Simulation summary

- MgHfN2 (space group I-42d), Ga substituting for Hf, 1 in 8: DFT (PBE) lattice constant a 4.825 Å, lattice constant c 9.668 Å, mean distance from the doped site to its 4 nearest neighbours 2.002 Å, change in volume per atom -1.286 %
- tetragonal C2HfZr (space group P4/mmm, tetragonal): r2SCAN+rVV10 density of states within about 0.4 eV of the Fermi level 0.129 states/eV per atom
- tetragonal InO8Si2Ta (space group I-4m2, tetragonal): DFT (PBE) lattice constant a 6.589 Å, lattice constant c 6.013 Å
- Mg2SnBr6 (space group C2/m), sheet, 1 layer: r2SCAN+D3(BJ) electron affinity 3.37 eV
- tetragonal Ir3V (space group I4/mmm, tetragonal), Cu substitutional on Ir (site 2 of 2), substitution level 1/24: r2SCAN meta-GGA density of states within about 0.4 eV of the Fermi level 0.719 states/eV per atom
- trigonal Pb3SSeTe (space group P3m1, trigonal), (11-20) face, 4.4 Å thick layer: DFT (PBE) mean distance to the nearest neighbour 2.826 Å, distance between the film's outermost nuclei 2.470 Å, shortest distance between two atoms 2.726 Å
- tetragonal As2BaCr2 (space group I4/mmm, tetragonal): r2SCAN meta-GGA (remark: not the ground state) density of states within about 0.2 eV of the Fermi level 0.660 states/eV per atom, spin polarisation near the Fermi level -15.23 %, largest spin moment on one atom 2.509 μB [expt.: ordered moment = 1.88 μB (for Cr, at 2 K, by neutron diffraction, on a powder)]
- monoclinic Ga2In4Se5Te (space group Cm, monoclinic): r2SCAN+D3(BJ) mean spacing of the layers 8.420 Å
- cubic CuMg3O4 (space group Pm-3m, cubic), neutral Cu monovacancy, supercell size: 32 atoms: r2SCAN meta-GGA density of states within about 0.4 eV of the Fermi level 0.156 states/eV per atom
- tetragonal Bi2O2Se (space group I4/mmm, tetragonal), neutral O monovacancy, supercell size: 25 atoms: PBE0@PBE calculated widest gap near the Fermi level 1.629 eV, calculated gap between filled and empty levels 1.629 eV
- CrAu4 (space group I4/m): DFT (PBE) volume 17.4 Å³/atom
- cubic CaH3Li (space group Pm-3m, cubic): DFT (PBEsol) electron effective mass 0.46 m_e